Calculated properties

TM gives Ir3Fe3Pt (Cmcm) a computed band gap of 0.00 eV.
PBEsol+SOC gives UNiP2 (P4/nmm) (+1.5% biaxial strain in the (001) plane) a computed band gap of 0.00 eV.
r²SCAN gives Ti6In2N (P-3m1) (at 1.5 GPa) a computed band gap of 0.00 eV.
SCAN0 predicts that Sc2GeSe4 (C2/m) has a computed band gap of 1.81 eV.
HSE predicts that ordered In0.5Al0.5P0.5As0.5 (Cm) has a computed band gap of 1.92 eV.
evGW@r2SCAN gives BiSbS4 (P1) (remark: doubtful: the step to a band edge, which was taken from another method's bands, may not hold here) a computed band gap of 1.41 eV.
HSE03 predicts that ScSn2N3 (P-3m1) has a computed band gap of 0.00 eV.
HSE06+D3(BJ) predicts that O (P4_12_12) (at 4 GPa) has a computed band gap of 2.83 eV.
Experiment gives WSSe (P3m1) an optical gap of 1.84 eV (film, 1 layer, photoluminescence band centre). GFN1-xTB (tight binding) predicts that WSSe (P-3m1) has a computed band gap of 1.45 eV.
GGA-PBEsol gives ZrRu2Sn (Fm-3m) a computed band gap of 0.00 eV.
AM05 gives Ta8Ni (I4/mmm) a computed band gap of 0.00 eV.
In the lab, unstrained ZnTiO3 (R-3) shows a band gap of 3.1 eV. HSE predicts that LiNbO3-type ZnTiO3 (uniaxial [0001] strain of +3.6%) has a computed band gap of 4.62 eV.
r2SCANh gives C12H14N4O2 (P2_1/c) (at 6 GPa) a computed band gap of 3.88 eV.
GGA-PBEsol gives Ni3AgCu2Al2 (Pmmm) (lattice parameters set to Pt3AgCu2Al2 values) a computed band gap of 0.00 eV.
r2SCAN+SOC gives C3H9Br2IS (C2/c) a computed band gap of 2.36 eV.
TPSS predicts that Ti3NiRh2 (P4/mmm) has a computed band gap of 0.00 eV.
HSE gives Cu2ScAlSe4 (I-42m) a computed band gap of 2.32 eV.
HSE12 gives Hf5C4O (R-3m) (uniaxial [11-20] strain of -3%) a computed band gap of 0.00 eV.
HSE06@PBE predicts that La4SeS3O4 (Cm) (at 4 GPa) has a computed band gap of 2.13 eV.
PBEsol+DMFT predicts that TiAlN2 (P3m1) has a computed band gap of 0.00 eV.
r2SCAN+D3(BJ)-ATM+SOC gives chalcopyrite CuBSe2 a computed band gap of 1.66 eV.
GAM predicts that stannite-type Cu2CdGeTe4 (uniaxial [001] strain of +1%) has a computed band gap of 0.00 eV.
DSH gives C7H7ClO4 (P-1) (biaxially strained by +4.5% in the (010) plane) a computed band gap of 5.90 eV.
Experiment gives AsSe (amorphous) at ambient pressure an optical gap of 1.55 eV (298 K, glass; edge at 15% transmission, 0.178 cm thick (absorption about 8 cm-1), optical transmission). HSE12s predicts that AsSe (Cmc2_1) (at 4.5 GPa) has a computed band gap of 0.00 eV.
rVV10 predicts that C9H5F3MoO3 (P1) has a computed band gap of 2.81 eV.
HSE03 predicts that CFN (Imm2) has a computed band gap of 7.29 eV.
HSE predicts that WAs (Cmcm) has a computed band gap of 0.00 eV.
v2-sregTM gives ordered MoVS0.5Te3.5 (P3m1) a computed band gap of 0.00 eV.
mBJ predicts that ordered Cd0.2Zn0.8S0.4Se0.6 (R3m) (biaxially strained by -2.4% in the (0001) plane) has a computed band gap of 2.62 eV.
GW (G0W0@r2SCAN) gives ordered Sn0.75Ge0.25SSe (P2/m) a computed band gap of 1.38 eV.
WC gives Cr2Ir3Zn (P4/mmm) a computed band gap of 0.00 eV.
r2SCAN+rVV10 predicts that Mo2AlN (P6_3/mmc) ((11-20) biaxial strain, ε∥ = +2%, ε⊥ = 0) has a computed band gap of 0.00 eV.